DFT results

Within PET-OMat-S (machine-learned potential), SnSiO4 in Cmmm (remark: without LO-TO splitting) is found to have a highest-frequency Γ mode without LO–TO splitting of 794 cm⁻¹.
rhombohedral WS2 (external pressure of 1 GPa) was studied in PBE+D3(BJ) (remark: without LO-TO splitting), where its highest-frequency Γ mode without LO–TO splitting equals 435 cm⁻¹. As measured, WS2 (P63/mmc) at ambient pressure has a highest zone-centre phonon of 438.3 cm⁻¹ (powder, 300 K, infrared reflectance).
Within PET-OMat-S (machine-learned potential), BiCuSeO in P4/nmm (remark: without LO-TO splitting) is found to have a highest-frequency Γ mode without LO–TO splitting of 410 cm⁻¹.
TiHfC2 in P4/mmm was studied in MACE-MPA-0 (machine-learned potential) (remark: without LO-TO splitting), where its highest-frequency Γ mode without LO–TO splitting equals 608 cm⁻¹.
SiSn in Imm2 was studied in GFN1-xTB (tight binding) (remark: without LO-TO splitting), where its highest-frequency Γ mode without LO–TO splitting equals 464 cm⁻¹.
AcH2 in Fm-3m (-2.25% uniaxial strain along [111]) was studied in PBEsol (remark: without LO-TO splitting), where its highest-frequency Γ mode without LO–TO splitting equals 968 cm⁻¹.
zinc-blende InP in F-43m (-3% biaxial strain in the (001) plane) was studied in LDA (remark: without LO-TO splitting), where its highest-frequency Γ mode without LO–TO splitting equals 324 cm⁻¹. Experiment gives unstrained InP (zinc blende (B3), F-43m) a highest zone-centre phonon of 306.9 cm⁻¹ (confocal micro-Raman).
zinc blende GaP (uniaxial [110] strain of +1%) was studied in PBE+D3 (remark: without LO-TO splitting), where its highest-frequency Γ mode without LO–TO splitting equals 350 cm⁻¹. As measured, unstrained GaP (F-43m) has a highest zone-centre phonon of 366 cm⁻¹ (300 K, infrared reflectivity).
Tc2Al in I4/mmm was studied in optB88-vdW (remark: without LO-TO splitting), where its highest-frequency Γ mode without LO–TO splitting equals 326 cm⁻¹.
Ti5SnN6 in C2/m was studied in PET-MAD-S 1.6 (machine-learned potential) (remark: without LO-TO splitting), where its highest-frequency Γ mode without LO–TO splitting equals 673 cm⁻¹.
CuPt-ordered Ga2PAs in R3m (+0.75% equibiaxial strain in (0001)) was studied in PET-MAD-S 1.6 (machine-learned potential) (remark: without LO-TO splitting), where its highest-frequency Γ mode without LO–TO splitting equals 341 cm⁻¹.
alpha-NaFeO2-type NaInO2 in R-3m (cell parameters taken from CuInO2) was studied in PBE (remark: without LO-TO splitting), where its highest-frequency Γ mode without LO–TO splitting equals 727 cm⁻¹.
Within PBE+D3(BJ), cubic CdS in F-43m (remark: without LO-TO splitting) is found to have a highest-frequency Γ mode without LO–TO splitting of 233 cm⁻¹. As measured, CdS (F-43m) has a highest zone-centre phonon of 246 cm⁻¹ (film, 4.1 nm, 100 K, in situ resonant Raman).
CuCaP in P-62m was studied in PBEsol (remark: without LO-TO splitting), where its highest-frequency Γ mode without LO–TO splitting equals 324 cm⁻¹.
BaPb2S3 in P-3m1 was studied in PBEsol (remark: without LO-TO splitting), where its highest-frequency Γ mode without LO–TO splitting equals 239 cm⁻¹.
Within PET-OMat-S (machine-learned potential), Hf6AlSiC4 in P-6m2 (remark: without LO-TO splitting) is found to have a highest-frequency Γ mode without LO–TO splitting of 626 cm⁻¹.
Within PET-OMat-S (machine-learned potential), PdNi3Ge2Si2 in Pm (remark: without LO-TO splitting) is found to have a highest-frequency Γ mode without LO–TO splitting of 356 cm⁻¹.
BPS4 in I222 (+3.6% equibiaxial strain in (001)) was studied in r²SCAN+D3(BJ) (remark: without LO-TO splitting), where its highest-frequency Γ mode without LO–TO splitting equals 708 cm⁻¹.
Within PBE+D3, Al3P2As in P3m1 (remark: without LO-TO splitting) is found to have a highest-frequency Γ mode without LO–TO splitting of 437 cm⁻¹.
Cs3KAg2As2 in Pm was studied in PET-OMat-S (machine-learned potential) (remark: without LO-TO splitting), where its highest-frequency Γ mode without LO–TO splitting equals 200 cm⁻¹.
Ti2Ag in I4/mmm (uniaxial [110] strain of -1.5%) was studied in LDA (remark: without LO-TO splitting), where its highest-frequency Γ mode without LO–TO splitting equals 300 cm⁻¹.
CuAu-ordered CuInS2 (+2% strain along [100], no Poisson relaxation) was studied in PET-OMAD-S (machine-learned potential) (remark: without LO-TO splitting), where its highest-frequency Γ mode without LO–TO splitting equals 288 cm⁻¹. Measurements on unstrained CuInS2 (I-42d) find a highest zone-centre phonon of 328 cm⁻¹ (infrared spectroscopy).
Within LDA, PbCdCl4 in P4/mmm (remark: without LO-TO splitting) is found to have a highest-frequency Γ mode without LO–TO splitting of 243 cm⁻¹.
LaRuSi in P4/nmm (-1.5% equibiaxial strain in (001)) was studied in SevenNet-0 (machine-learned potential) (remark: without LO-TO splitting), where its highest-frequency Γ mode without LO–TO splitting equals 310 cm⁻¹.